Simulation summary

GGA-PBE gives AsAl2BN4 (Pm) (-0.75% biaxial strain in the (001) plane) a mean atomic volume of 9.7 Å³ per atom.
LDA gives In$_2$GaAlP$_4$ (R3m) (2 GPa) a mean atomic volume of 21.8 Å³ per atom.
LDA gives GaAlP$_2$ (P$\bar{4}$m2) (-0.75% uniaxial deformation along [001]) a mean atomic volume of 20.0 Å³ per atom.
SevenNet-l3i5 (machine-learned potential) gives antiperovskite Co$_3$InN (-1% uniaxial deformation along [111]) a mean atomic volume of 11.4 Å³ per atom.
GGA-PBEsol gives RbKTa$_2$O$_6$ (Amm2) a mean atomic volume of 12.9 Å³ per atom.
GGA-PBE gives alpha-germanium telluride (R3m) (4 GPa) a mean atomic volume of 25.5 Å³ per atom. Measurements on GeTe (Fm-3m) at ambient pressure find a volume of 27.16 Å³/atom (diffraction).
SCAN gives Fe$_2$PtNi$_9$ (P4/mmm) a mean atomic volume of 11.0 Å³ per atom.
GGA-PBEsol gives In$_3$Ga$_2$P$_4$As (R3m) (8 GPa) a mean atomic volume of 21.7 Å³ per atom.
r²SCAN predicts that Ru$_2$PtAg (P3m1) (under biaxial strain of +1.5% in the (0001) plane) has a mean atomic volume of 15.1 Å³ per atom.
LDA predicts that SnGe2SeTe2 (P3m1) has a mean atomic volume of 25.4 Å³ per atom.
GGA-PBE predicts that Ge2TaZr (No. 166) has a mean atomic volume of 19.3 Å³ per atom.
PET-OMat-S (machine-learned potential) predicts that Ag$_4$PdNiSn$_2$ (P$\bar{4}$m2) (remark: doubtful: it relaxed to a cell whose proportions differ from the given one's by over 8%) has a mean atomic volume of 17.8 Å³ per atom.
CHGNet 0.3.0 (machine-learned potential) gives FePt2Ni9 (P4/mmm) (+2% biaxial strain in the (110) plane) a mean atomic volume of 12.0 Å³ per atom.
MACE-MPA-0 (machine-learned potential) predicts that MnNbSi2 (P21) has a mean atomic volume of 14.4 Å³ per atom.
rev-vdW-DF2 predicts that Mg2SnGeO4 (Cm) has a mean atomic volume of 12.7 Å³ per atom.
r²SCAN gives SnGeSi (Imm2) (+3% uniaxial strain along [100]) a mean atomic volume of 26.0 Å³ per atom.
PET-OMAD-S+D3(BJ) (machine-learned potential) predicts that Al$_2$SbBr (Cm) has a mean atomic volume of 24.9 Å³ per atom.
PET-OMat-S (machine-learned potential) predicts that marcasite iron ditelluride (Pnnm) has a mean atomic volume of 21.3 Å³ per atom. In experiments on it, the volume is 21.44 Å³/atom (diffraction).
LDA gives GeGa2Te4 (R3m) (+1.6% biaxial strain in the (0001) plane) a mean atomic volume of 26.1 Å³ per atom.
PBE+U predicts that SrLaFe$_2$O$_5$ (Pmc2$_1$) has a mean atomic volume of 14.0 Å³ per atom.
GGA-PBEsol gives AuCu3Sn4 (P-6m2) a mean atomic volume of 19.3 Å³ per atom.
r2SCAN+D3(BJ) predicts that antifluorite Li2Te (Fm-3m) (at 0.5 GPa) has a mean atomic volume of 22.1 Å³ per atom. Experimentally, Li2Te (Fm-3m) at ambient pressure has a volume of 22.93 Å³/atom (diffraction).
r²SCAN gives HgMgTe$_2$ (R3m) a mean atomic volume of 34.6 Å³ per atom.
SevenNet-l3i5 (machine-learned potential) predicts that YbZrWO$_6$ (P4mm) has a mean atomic volume of 14.1 Å³ per atom.
SevenNet-0 (machine-learned potential) gives α-tungsten diphosphide (under biaxial strain of -0.5% in the (010) plane) a mean atomic volume of 14.8 Å³ per atom. When unstrained WP2 (C2/m) is measured, the volume is 14.60 Å³/atom (diffraction).
r²SCAN gives Ti$_3$Pd$_3$GeSi$_2$ (P$\bar{6}$2m) (under biaxial strain of -2.4% in the (0001) plane) a mean atomic volume of 14.8 Å³ per atom.
RPBE gives V2Se8I (I422) a mean atomic volume of 29.1 Å³ per atom.
GFN1-xTB (tight binding) predicts that GeSi$_3$ (Cm) (under biaxial strain of -2% in the (001) plane) has a mean atomic volume of 21.9 Å³ per atom.
GGA-PBE predicts that FeCo$_2$Ni (P4mm) has a mean atomic volume of 11.1 Å³ per atom.
GGA-PBE predicts that Nb2WTiO8 (Pm) has a mean atomic volume of 11.5 Å³ per atom.
optB88-vdW gives CaYScTe$_2$Se$_2$ (P2/m) a mean atomic volume of 29.6 Å³ per atom.
GGA-PBEsol predicts that beta-quartz silica (-4.5% uniaxial deformation along [1$\bar{1}$00]) has a mean atomic volume of 13.6 Å³ per atom. As measured, unstrained SiO2 (P6222) has a volume of 13.23 Å³/atom (diffraction).